{"formula": "ordered Ge1.5Si1.5N4", "sg": "R-3m", "case": "substitutional B on the Ge site (6-fold site), 1 in 6", "xc": "PBE", "M_tot per cell [μB]": 1, "largest local magnetic moment (spin contribution) [μB]": 0.273}
{"formula": "Y3LuHf8Zr4", "sg": "P-6m2", "xc": "PBEsol", "near-Fermi-level density of states (DOS, window half-width ≈ 0.4 eV) [states/eV per atom]": 0.960, "mixing enthalpy with respect to P-6m2 LuHf2Zr and P-6m2 YHf2Zr [meV per atom]": 1.408}
{"formula": "AlBN2", "sg": "P3m1", "case": "substitutional Si on the B site, under -1% of biaxial strain in the (0001) plane, 1 in 9", "xc": "PBEsol", "a [Å]": 2.823, "c lattice constant [Å]": 4.740, "mean dopant–neighbour distance over the 4 closest atoms [Å]": 1.826, "ΔV_atom/V_atom [%]": 1.240}
{"formula": "TiMoN", "sg": "I-4m2", "case": "(100) surface, 8.5 Å film", "xc": "LDA", "near-Fermi-level density of states (DOS, window half-width ≈ 0.2 eV) [states/eV per atom]": 0.759}
{"formula": "Ba4BiSb", "sg": "I4mm", "case": "(100) surface, 10.7 Å film", "xc": "PBE", "work function Φ [eV]": 2.17}
{"formula": "ordered Mg0.5Zn0.5O", "sg": "P3m1", "case": "(11-20) surface, 8.2 Å film", "xc": "PBEsol+D3", "E_vac − E_CBM [eV]": 3.40}
{"formula": "wurtzite ZnO", "sg": "P63mc", "xc": "PBEsol", "volume [Å³/atom]": 11.9, "measured": "volume 11.90 Å³/atom (293 K, diffraction)"}
{"formula": "quartz-type beryllium fluoride", "sg": "P3121", "case": "substitutional Al on the Be site, 1 in 9", "xc": "LDA", "M_tot per cell [μB]": 1, "largest local magnetic moment (spin contribution) [μB]": 0.195}
{"formula": "ruthenium dioxide", "sg": "P42/mnm", "case": "substitutional Ir on the Ru site, 1 in 8", "xc": "revPBE", "near-Fermi-level density of states (DOS, window half-width ≈ 0.4 eV) [states/eV per atom]": 0.572}
{"formula": "β-nickel hydride", "case": "(001) surface, 11.2 Å film", "xc": "PBEsol", "γ_surf [J/m2]": 1.54}
{"formula": "Hg5SSe4", "sg": "R3m", "case": "(11-20) surface, 6.5 Å film", "xc": "PBEsol", "mean nearest-neighbour distance [Å]": 2.576, "film thickness t from the outermost nuclear positions [Å]": 4.713, "min. internuclear distance [Å]": 2.476}
{"formula": "KInS2", "sg": "R-3m", "case": "(11-20) surface, 3.9 Å film", "xc": "HSE06@PBE", "computed energy gap [eV]": 3.57}